Computed values

With MS2, we obtain for CuAl2-type CrSb$_{2}$ (opposite spins on successive (001) layers) a magnetization M of 0.00 μB/atom. Experimentally, CrSb2 (I4/mcm) has a saturation moment per atom of 0.4 μB (saturation moment).

With GGA-PBE, we obtain for ordered WSe$_{0.5}$Te$_{1.5}$ in P$\bar{6}$m2, #187 (P3m1-ordered, unlike-pair fraction 0%) a calculated band-gap energy of 0.24 eV.

With GGA-PBE, we obtain for TiCoGe in P$\bar{6}$2m, #189 (+1.5% isotropic strain within the (0001) plane) a maximum atom-resolved spin moment of 0.368 μ_B, a strain energy per atom of 3.219 meV atom⁻¹ and a mean in-plane stress σ$_{∥}$ (positive = tensile) of 2.513 GPa.

With GGA-PBE, we obtain for Sr$_{2}$Ag$_{5}$Zn$_{5}$ in P6mm, #183 (+1% isotropic strain within the (0001) plane) (remark: doubtful) an average DOS within approximately ±0.4 eV of the Fermi level of 0.475 states/eV per atom and a strain energy per atom of 1.196 meV atom⁻¹.

Calculations on ordered Sn$_{0.5}$Si$_{1.5}$GeC in Cmm2, #35 (pressurized to 5 GPa) with r²SCAN yield an average volume per atom of 15.6 A^3/atom.

Calculations on Mg$_{3}$SiGe$_{2}$N$_{6}$ in C2/m, #12 with GGA-PBEsol (remark: doubtful) yield a directionally averaged hole effective mass (harmonic mean) of 0.701 mₑ.

With r²SCAN, we obtain for magnetite (Fe3O4) in Fd-3m (remark: doubtful: it includes the strain energy of another functional's geometry) a ΔH$_{f}$ of -1.67 eV per atom. Experimentally, it has a formation enthalpy of -1118.4 kJ/mol.

Calculations on BiFeO3 in R3c (-1% biaxial strain in the (10-10) plane) with DFT-LDA (remark: doubtful) yield an average DOS within approximately ±0.2 eV of the Fermi level of 0.672 states/eV per atom.

Calculations on BaPbTi$_{2}$O$_{6}$ in P4/mmm, #123 (pressurized to 5 GPa) with GGA-PBEsol yield a lattice parameter along the a axis of 3.915 Å, a lattice constant c of 7.819 Å, a theoretical density of 7.430 g cm⁻³, a mean NN distance of 2.112 Å, a minimum first-shell distance around Ti of 1.933 Å and a d$_{max}$ from Ti to its first coordination shell of 1.977 Å.

Calculations on ordered Hf$_{0.75}$Zr$_{0.25}$O$_{2}$ in Pmmm, #47 with r²SCAN (remark: doubtful: it includes the strain energy of another functional's geometry) yield a ΔH$_{f}$ of -3.82 eV per atom.

With GGA-PBE, we obtain for ordered LiSrP$_{0.5}$As$_{0.5}$ in Pmm2, #25 a lowest zone-center optical phonon frequency (negative if imaginary) of 69.37 cm-1.

Calculations on Ga$_{2}$AlSb$_{3}$ in P3m1, #156 with HSE06@PBE yield a calculated band-gap energy of 0.90 eV.

With GGA-PBEsol, we obtain for Zr3MoSi4 in Pm (remark: doubtful: it includes the strain energy of another functional's geometry) a ΔH$_{f}$ of -0.79 eV per atom.

With GGA-PBEsol, we obtain for CoPtCu in P3m1, #156 (+3% isotropic strain within the (0001) plane) an average DOS within approximately ±0.2 eV of the Fermi level of 1.075 states/eV per atom, an average Fermi velocity of 3.200 10⁵ m/s, a spin polarisation in the vicinity of the Fermi level of -63.22 % and a maximum atom-resolved spin moment of 1.828 μ_B.

Calculations on W$_{3}$C in Pnma, #62 with LAK (remark: doubtful: it includes the strain energy of another functional's geometry) yield a ΔH$_{f}$ of 0.23 eV per atom.

With GGA-PBEsol, we obtain for ordered Ge$_{2.5}$Si$_{0.5}$N$_{4}$ in I$\bar{4}$, #82 (-2.4% isotropic strain within the (001) plane) an average volume per atom of 10.8 A^3/atom.

Calculations on LiV$_{2}$O$_{4}$ in P2/m, #10 with GGA-PBE yield a maximum atom-resolved spin moment of 1.495 μ_B and a total energy with respect to the P21/m structure of 11.89 meV atom⁻¹.

Calculations on ordered Ba$_{2}$Mg$_{0.5}$Zn$_{0.5}$As$_{2}$ in I222, #23 (-0.75% isotropic strain within the (001) plane) with GGA-PBE yield an average volume per atom of 31.7 A^3/atom.

With GGA-PBEsol, we obtain for a 2D slab of ordered ZrPtS$_{2}$Te$_{1.5}$Se$_{0.5}$ (remark: doubtful) an average DOS within approximately ±0.2 eV of the Fermi level of 0.295 states/eV per atom.

Calculations on PbSi$_{3}$C$_{2}$Ge$_{2}$ in Cmm2, #35 (under uniaxial strain of -1% in the [001] direction) with r²SCAN yield an average DOS within approximately ±0.2 eV of the Fermi level of 0.254 states/eV per atom, a strain energy per atom of 0.605 meV atom⁻¹ and an applied uniaxial stress (σ > 0 for tension) of -1.227 GPa.

With PET-OMat-S (machine-learned potential), we obtain for WSi$_{4}$C$_{5}$ in R3m, #160 a lowest zone-center optical phonon frequency (negative if imaginary) of 78.68 cm-1.

With GGA-PBEsol, we obtain for WTi3Si2Ge2 in Pm a ΔH$_{f}$ of -0.41 eV per atom.

Calculations on MgPbS$_{2}$ in P4/mmm, #123 with GGA-PBEsol yield an average volume per atom of 22.2 A^3/atom.

With r²SCAN, we obtain for Hf$_{2}$Nb$_{2}$CN$_{3}$ in Pm, #6 (+0.75% isotropic strain within the (001) plane) a lattice parameter along the a axis of 5.551 Å, a unit-cell edge length b of 3.192 Å, a lattice constant c of 5.535 Å, a theoretical density of 10.78 g cm⁻³, a mean NN distance of 2.206 Å and a minimum first-shell distance around N of 2.212 Å.